Within HSE06@PBE, ferruccite (NaBF4) (under biaxial strain of +1% in the (001) plane) is found to have a computed VBM–CBM gap of 10.05 eV.
ordered W0.5Mo0.5Al5 (No. 149) (under biaxial strain of +2% in the (10-10) plane) was studied in GGA-PBE, where its c-axis lattice parameter equals 9.063 Å, its density ρ equals 4.771 g/cm³, its ⟨dNN⟩ equals 2.790 Å, its shortest Mo nearest-neighbour distance equals 2.787 Å, its d_max from Mo to its first coordination shell equals 2.876 Å and its (10-10) out-of-plane strain equals -0.955 %.
Within GGA-PBE, RbAu (No. 221) is found to have an atomic volume of 35.8 Å³/atom. In experiments on RbAu (Pm-3m), the volume is 34.64 Å³/atom (diffraction).
Within revPBE, Pd is found to have an atomic volume of 15.6 Å³/atom. In experiments on it, the volume is 14.71 Å³/atom (diffraction).
Within EAM (force field), Fe2Co3PtNi2 (No. 47) (biaxially strained by -3% in the (001) plane, cell otherwise fixed) is found to have an E_strained − E_unstrained of 25.64 meV/atom and a half-trace of the in-plane stress tensor (compression negative) of -12.93 GPa.
Within HSE06@PBE, vacancy-ordered double perovskite Cs2TeCl6 (under biaxial strain of +1% in the (001) plane) is found to have a computed smallest valence-to-conduction band gap at the same k-point of 3.667 eV.
Within GGA-PBEsol, GaAlAsSb (P3m1) (at 1.5 GPa) is found to have an atomic volume of 25.1 Å³/atom.
Within RPBE, TiTaCoAl5 (No. 123) is found to have a N(E) within ~0.2 eV of EF of 0.615 states/eV per atom.
Ti4RuNi3Si4 (Pm) was studied in MACE-MPA-0 (machine-learned potential), where its K0 equals 166 GPa.
Within GGA-PBEsol, low kalsilite (KAlSiO4) (under biaxial strain of -1% in the (0001) plane) is found to have an E_strained − E_unstrained of 1.258 meV/atom and a half-trace of the in-plane stress tensor (compression negative) of -1.211 GPa.
Sr2ZrPbO6 (No. 38) (keeping the Sr2ZrTiO6 lattice) was studied in PBEsol0, where its computed smallest valence-to-conduction band gap at the same k-point equals 4.622 eV.
TiNbNi4 (No. 216) was studied in GGA-PBEsol (remark: doubtful), where its N(E) within ~0.2 eV of EF equals 1.563 states/eV per atom.